First-principles data

* AgCoAl2 (R3m): EAM (force field) bulk modulus K 114 GPa
* Zn5HgSe6 (P3m1): Stillinger-Weber (force field) c44 22.01 GPa
* Cu2HOI (Pnma): hybrid DFT (HSE06) calculated band gap 2.3 eV
* In2ScAlN4 (Cm), on the lattice of In2GaAlN4: vdW-DF2 hole conductivity effective mass (directional harmonic mean) 1.721 m_e
* NiSe, atomically thin sheet: DFT (PBE) work function φ 4.6 eV
* Ga3AlN4 (Pm): PET-OMat-S (machine-learned potential) cell volume per atom 11 Å³ per atom
* TaNbV3Mn (R3m), -1% biaxial strain in the (0001) plane: DFT (PBE) out-of-plane strain ε_⊥ for the (0001) orientation 1.020 %
* ZrTiO4 (I-4m2), +3% uniaxial strain along [001]: GW (G0W0 from PBEsol) calculated band gap 4.0 eV [observed: unstrained ZrTiO4 (alloy, Pbcn): band gap = 3.65 eV (diffuse reflectance at room temperature)]
* In3GaN4 (Amm2): MS2 (remark: doubtful: it includes the strain energy of another functional's geometry) formation energy from the elements 0.0 eV per atom
* Al2O3 (R-3): rigid-ion Morse (force field) energy relative to the R-3c phase 111.0 meV atom⁻¹
* Pt3PdSi4 (Pm): DFT (PBEsol) formation energy from the elements -0.7 eV per atom
* NaPbMnF6 (P321): PBE+U largest single-site spin moment (m_max) 3.850 Bohr magnetons